## V2O (vanadium oxide) in P-3m1, in the unit cell of Ti2O
GGA-PBEsol results
frequency of the lowest Γ-point optical mode (negative values denote imaginary frequencies): -76.68 1/cm

## Sr-Pt-Zn compound Sr2PtZn in R3m
LDA results
E_f: -0.58 eV/atom

## rhombohedral InSe, -1.2% (0001) biaxial strain
PBEsol on HSE06 bands + spin-orbit coupling results
directionally averaged electron mobility at 300 K: 976.7 cm2/V·s
average electron mobility μe parallel to the strain plane at 300 K: 827.5 cm2/V·s
electron mobility μ⊥ (perpendicular to the strained plane, T = 300 K): 1275 cm2/V·s
μh (300 K, directional average): 101.1 cm2/V·s
mean in-plane hole mobility at 300 K (plane of strain): 29.86 cm2/V·s
hole mobility μ⊥ at 300 K (perpendicular to the strain plane): 243.5 cm2/V·s
lab value: InSe (R3m): electron mobility = 1390 cm²/(V s) (3.2e+14 carriers per cm³, in the basal plane, 295 K, Hall mobility, Hall effect); unstrained InSe (phase not stated): hole mobility = 5 cm²/(V s)

## InGa5TlSb7 in R3m
GGA-PBEsol results
remark: without LO-TO splitting
highest-frequency Γ mode without LO–TO splitting: 211 1/cm

## Sr2CuPdCl8 (strontium copper palladium chloride) in Fmmm
LDA results
remark: not the ground state; doubtful
E_f: -1.88 eV/atom

## ScOI in C2/m
vdW-DF2 results
E_f: -2.93 eV/atom

## AlB2-type ScZn2, -1% (0001) biaxial strain
rSCAN results
average DOS within approximately ±0.2 eV of the Fermi level: 0.565 states/eV per atom
Fermi velocity averaged over the Fermi surface: 5.508 10⁵ m/s

## VFeO3 (vanadium iron oxide) in R3
MS1 results
magnetic moment: 0.20 Bohr magnetons per atom
lab value: VFeO3 (phase not stated): saturation moment per atom = 0.03 μB (4.2 K, at 11 kG, weak net moment, vibrating coil magnetometer)

## RbLiSO4 in F-43m
rMGGAC results
electron effective mass m*: 0.64 m0

## Sc-Ta-Pt compound Sc2TaPt3 in Immm
r²SCAN results
E_f: -1.07 eV/atom

## W2TiB2 in P4/mbm
LAK results
cell volume per atom: 11.5 A^3/atom

## BaCaN4 (barium calcium nitride) in C2
WC results
frequency of the lowest Γ-point optical mode (negative values denote imaginary frequencies): 123.8 1/cm

## Ir2Si3 in P-3m1, on the lattice of Co2Si3
GGA-PBEsol results
phonon-limited basal-plane resistivity at 300 K: 13.31 μΩ·cm
300 K lattice-scattering resistivity along c: 20.92 μΩ·cm
electron-phonon coupling strength λ: 0.334
electron mean free path λ (300 K): 12.60 nm

## TiSi2-type TiGe2, +1% (001) biaxial strain
HSE03 results
cell volume per atom: 16.0 A^3/atom
lab value: unstrained TiGe2 (Fddd): volume = 15.97 Å³/atom (diffraction)

## Ta-Ni-Ga compound TaNi6Ga in P4/mmm
MACE-MPA-0 (machine-learned potential) results
frequency of the lowest Γ-point optical mode (negative values denote imaginary frequencies): 119.7 1/cm

## Ir6SiGe in I-42m, under uniaxial strain of +2.25% in the [001] direction, other dimensions fixed
GGA-PBEsol results
remark: without LO-TO splitting
highest-frequency Γ mode without LO–TO splitting: 384 1/cm